Computed values

Mn₃Cu₂IrSi₆ (manganese copper iridium silicide) (C2/m) | r²SCAN | density of states within about 0.4 eV of the Fermi energy 0.457 states/eV per atom | isotropic shear modulus μ (Hill approximation) 61.89 GPa | E_VRH 169.6 GPa | ν_VRH 0.370 | polycrystalline P-wave velocity 6.168 km s⁻¹ | polycrystalline shear wave velocity 2.802 km s⁻¹
Hf-Mn-Ni compound Hf₂MnNi₃ (R3̄m), spins up-up-down-down | r²SCAN | density of states within about 0.4 eV of the Fermi energy 0.792 states/eV per atom | largest atomic spin magnetic moment 3.185 μ_B
SrCaIrAuIn₄ (P1), +2% biaxial strain in the (001) plane, other dimensions held | GGA-PBEsol | density of states within about 0.4 eV of the Fermi energy 0.475 states/eV per atom | strain energy Es 8.134 meV/atom | ⟨σ∥⟩ (tension positive) 2.651 GPa
ordered Mo₀.₂₅W₀.₇₅Rh₂ (P1̄) | r²SCAN | density of states within about 0.4 eV of the Fermi energy 0.712 states/eV per atom | ΔE relative to the Cm configuration 0.070 meV/atom
Pt-Ni compound PtNi (R3̄m), spins alternating (11-20) planes | GGA-PBEsol | density of states within about 0.4 eV of the Fermi energy 1.901 states/eV per atom | largest atomic spin magnetic moment 0.323 μ_B | relative energy E_rel (FM-initialized state taken as zero) 52.33 meV per Ni atom [experiment: Ni0.5Pt0.5 (alloy, Fm-3m): ordered moment = 0.28 μB (for Ni, magnetic diffuse neutron scattering)]
V-Pd compound V₃Pd₇ (C2/m), no spin | LDA (VWN) | density of states within about 0.4 eV of the Fermi energy 1.178 states/eV per atom
Pd-Pt-Cu-Zn compound PdPtCu₄Zn₆ (I4/mmm) | HISS | density of states within about 0.4 eV of the Fermi energy 0.240 states/eV per atom
Ba₇Bi₃N₂ (barium bismuth nitride) (I4/mmm) | mTASK | density of states within about 0.4 eV of the Fermi energy 0.614 states/eV per atom